| Compound | Space group | System | Functional | Result | lab value |
|---|---|---|---|---|---|
| cubic MnV2O4 | Fd-3m | - | r²SCAN | shear modulus G 47 GPa; Young's modulus of elasticity 129 GPa | - |
| KCuZrS3 | Cmcm | - | HSE | V/N 22 Å^3/atom | - |
| β-PbTeO3 | - | - | HSE | calculated band gap 3.8 eV | - |
| Sr2ZnP2 | Cmc21 | no spin | HSEsol | calculated smallest direct band-gap energy Eg,dir 1.55 eV; density 4.09 g/cc | - |
| orthorhombic BaSrZnP2 | Cmc2_1 | (100) face | HSE06, as a correction to r2SCAN+rVV10 | HSE06 ionization potential 3.59 eV; EA (HSE06) 2.30 eV | - |
| triclinic Na2Ni3O5 | P-1 | - | r2SCAN+U | E_f(V_O) at the surface 2.07 eV | - |
| Magnéli phase V7O13 | - | - | r²SCAN | V/N 10 Å^3/atom | volume 9.93 Å³/atom (diffraction) |
| orthorhombic ZrCoP | Pnma | - | r²SCAN | B0 206 GPa | - |
| tetragonal CuIn2AsTe2 | I-4m2 | - | r2SCAN+rVV10 | splitting between the lowest and next conduction bands at the conduction band minimum 1.45 eV; closest approach in energy of the top valence band to the next lower band around the VBM 0.00 eV; mh* along the lightest direction 0.44 m0; hole effective mass in the heaviest direction 0.56 m0; energy separation between the VBM and the opposite-spin valence band edge 0.00 eV; splitting between the top two valence bands at the VBM 0.00 eV | - |
| ScIn3N4 | Cm | - | the study of doping limits (r2SCAN, against HSE06's band edges) | n-type doping limit (E_CBM − EF) -1.93 eV; p-type pinning level E_pin − E_VBM 0.55 eV; larger of the n-type and p-type doping limits 0.55 eV | - |
| tetragonal SrCu2As2 | I4/mmm | - | HSE06 with spin-orbit coupling | spin–orbit lowering of the HSE06 gap Eg 0.00 eV | - |
| orthorhombic Y2In | Pnma | (101) face | r²SCAN | surface energy per unit area 1.0 J m⁻² | - |